DFT results

MgCoB₄ (Pbam) / r2SCAN / highest vibration at Γ, without the longitudinal shift 1036 cm⁻¹ / lowest optical vibration 148 cm⁻¹ / root-mean-square frequency of the vibrations 572 cm⁻¹
Th2NiB10 (Pbam) / r2SCAN / highest vibration at Γ, without the longitudinal shift 1179 cm⁻¹ / lowest optical vibration 85 cm⁻¹ / root-mean-square frequency of the vibrations 603 cm⁻¹
SrPt3Ga6 (P21/m) / r2SCAN / highest vibration at Γ, without the longitudinal shift 254 cm⁻¹ / lowest optical vibration 30 cm⁻¹ / frequency of Sr in step with its own copies 108 cm⁻¹
ScRu₄B₄ (I4₁/acd) / r2SCAN / highest vibration at Γ, without the longitudinal shift 819 cm⁻¹ / lowest optical vibration 67 cm⁻¹ / frequency of Sc in step with its own copies 142 cm⁻¹
KLa₂CuO₄ (P3̄m1) / r2SCAN+U / highest vibration at Γ, without the longitudinal shift 669 cm⁻¹ / share of the strongest infrared line in the strength of all 62 % / strength of the strongest infrared line 3057 km/mol per formula unit / strength per volume of all the infrared lines 33.34 km/mol per Å³ / frequency of the strongest infrared line 220 cm⁻¹
Ba₂CuWO₆ (I4/mmm) / r2SCAN+U / highest vibration at Γ, without the longitudinal shift 827 cm⁻¹ / share of the strongest infrared line in the strength of all 29 % / strength of the strongest infrared line 3182 km/mol per formula unit / strength per volume of all the infrared lines 81.29 km/mol per Å³; vs measured: Ba2CuWO6 (I4/m): highest zone-centre phonon = 836.5 cm⁻¹ (polycrystal, 295 K, Raman)
Pa₂BeB₁₀ (Cmmm) / r2SCAN / highest vibration at Γ, without the longitudinal shift 1290 cm⁻¹ / lowest optical vibration 104 cm⁻¹ / root-mean-square frequency of the vibrations 647 cm⁻¹
Bi4Ti3O12 (R-3) / r2SCAN+U / highest vibration at Γ, without the longitudinal shift 766 cm⁻¹
2H-copper gallium oxide (P6₃/mmc) / r2SCAN+U / highest vibration at Γ, without the longitudinal shift 765 cm⁻¹ / share of the strongest infrared line in the strength of all 65 % / strength of the strongest infrared line 1365 km/mol per formula unit / strength per volume of all the infrared lines 47.77 km/mol per Å³ / frequency of the strongest infrared line 385 cm⁻¹; vs measured: CuGaO2 (rhombohedral delafossite, R-3m): highest zone-centre phonon = 729 cm⁻¹ (Raman spectroscopy)
BaPr₃Cu₄ (P6̄m2) / r2SCAN+rVV10 / highest vibration at Γ, without the longitudinal shift 207 cm⁻¹ / lowest optical vibration 19 cm⁻¹ / frequency of Ba in step with its own copies 34 cm⁻¹
Sc₆SeS₄ (C2/m) / r2SCAN / highest vibration at Γ, without the longitudinal shift 353 cm⁻¹
Y₄Zr₃O₁₂ (P1̄) / r2SCAN / highest vibration at Γ, without the longitudinal shift 718 cm⁻¹ / scattering efficiency of the strongest Raman line between 120 and 400 cm⁻¹ 30.9 10⁻⁹ per cm and steradian / share of the strongest Raman line between 120 and 400 cm⁻¹ in the spectrum's area 7 % / scattering efficiency of all the Raman lines between 120 and 400 cm⁻¹, longitudinal ones aside 216.9 10⁻⁹ per cm and steradian
MnAl₆ (Cmcm) / r2SCAN / highest vibration at Γ, without the longitudinal shift 449 cm⁻¹ / lowest optical vibration 87 cm⁻¹ / root-mean-square frequency of the vibrations 264 cm⁻¹
LuCuO₂ (R3̄m) / r2SCAN+U / highest vibration at Γ, without the longitudinal shift 679 cm⁻¹ / share of the strongest infrared line in the strength of all 63 % / strength of the strongest infrared line 1301 km/mol per formula unit / strength per volume of all the infrared lines 35.66 km/mol per Å³ / frequency of the strongest infrared line 315 cm⁻¹
DyNi₄B (P6/mmm) / r2SCAN / highest vibration at Γ, without the longitudinal shift 637 cm⁻¹ / lowest optical vibration 83 cm⁻¹ / root-mean-square frequency of the vibrations 284 cm⁻¹
aluminum arsenate (AlAsO₄) (I4̄) / r2SCAN / highest vibration at Γ, without the longitudinal shift 980 cm⁻¹ / strongest Raman line between 120 and 400 cm⁻¹ 359 cm⁻¹ / scattering efficiency of the strongest Raman line between 120 and 400 cm⁻¹ 101.8 10⁻⁹ per cm and steradian / share of the strongest Raman line between 120 and 400 cm⁻¹ in the spectrum's area 50 % / scattering efficiency of all the Raman lines between 120 and 400 cm⁻¹, longitudinal ones aside 141.4 10⁻⁹ per cm and steradian
Th₂FeB₁₀ (Pbam) / r2SCAN / highest vibration at Γ, without the longitudinal shift 1170 cm⁻¹ / lowest optical vibration 79 cm⁻¹ / root-mean-square frequency of the vibrations 614 cm⁻¹
NiMoO4 (Cmcm) / r2SCAN+U / highest vibration at Γ, without the longitudinal shift 953 cm⁻¹ / share of the strongest infrared line in the strength of all 35 % / strength of the strongest infrared line 1400 km/mol per formula unit / strength per volume of all the infrared lines 52.47 km/mol per Å³ / frequency of the strongest infrared line 737 cm⁻¹; vs measured: NiMoO4 (C2/m): highest zone-centre phonon = 961.7 cm⁻¹ (single crystal, 295 K, Raman spectroscopy)
M-yttrium tantalate (C2/c) / r2SCAN / highest vibration at Γ, without the longitudinal shift 820 cm⁻¹ / scattering efficiency of the strongest Raman line between 120 and 400 cm⁻¹ 142.9 10⁻⁹ per cm and steradian / share of the strongest Raman line between 120 and 400 cm⁻¹ in the spectrum's area 17 % / scattering efficiency of all the Raman lines between 120 and 400 cm⁻¹, longitudinal ones aside 400.7 10⁻⁹ per cm and steradian; vs measured: highest zone-centre phonon = 825 cm⁻¹ (powder, Raman at room temperature)
Cu₃CoAl₂O₆ (P6₃/mcm) / r2SCAN+U / highest vibration at Γ, without the longitudinal shift 787 cm⁻¹ / share of the strongest infrared line in the strength of all 68 % / strength of the strongest infrared line 4262 km/mol per formula unit / strength per volume of all the infrared lines 53.04 km/mol per Å³ / frequency of the strongest infrared line 547 cm⁻¹
CaPr₃Zn₂ (P4/mmm) / r2SCAN / highest vibration at Γ, without the longitudinal shift 134 cm⁻¹ / lowest optical vibration 51 cm⁻¹ / frequency of Ca in step with its own copies 102 cm⁻¹
scheelite-type hafnium silicate / r2SCAN / highest vibration at Γ, without the longitudinal shift 900 cm⁻¹ / strongest Raman line between 120 and 400 cm⁻¹ 341 cm⁻¹ / scattering efficiency of the strongest Raman line between 120 and 400 cm⁻¹ 17.5 10⁻⁹ per cm and steradian / share of the strongest Raman line between 120 and 400 cm⁻¹ in the spectrum's area 10 % / scattering efficiency of all the Raman lines between 120 and 400 cm⁻¹, longitudinal ones aside 36.9 10⁻⁹ per cm and steradian; vs measured: HfSiO4 (I41/amd): highest zone-centre phonon = 1022 cm⁻¹ (powder, Raman spectroscopy)
BaSrCuO3 (Imm2) / r2SCAN+U / highest vibration at Γ, without the longitudinal shift 493 cm⁻¹ / share of the strongest infrared line in the strength of all 21 % / strength of the strongest infrared line 722 km/mol per formula unit / strength per volume of all the infrared lines 36.89 km/mol per Å³ / frequency of the strongest infrared line 314 cm⁻¹
CsF (P63/mmc) / r2SCAN / highest vibration at Γ, without the longitudinal shift 240 cm⁻¹ / share of the strongest infrared line in the strength of all 64 % / strength of the strongest infrared line 193 km/mol per formula unit / strength per volume of all the infrared lines 5.64 km/mol per Å³ / frequency of the strongest infrared line 141 cm⁻¹; vs measured: CsF (Fm-3m): highest zone-centre phonon = 127 cm⁻¹ (film, far-infrared transmission)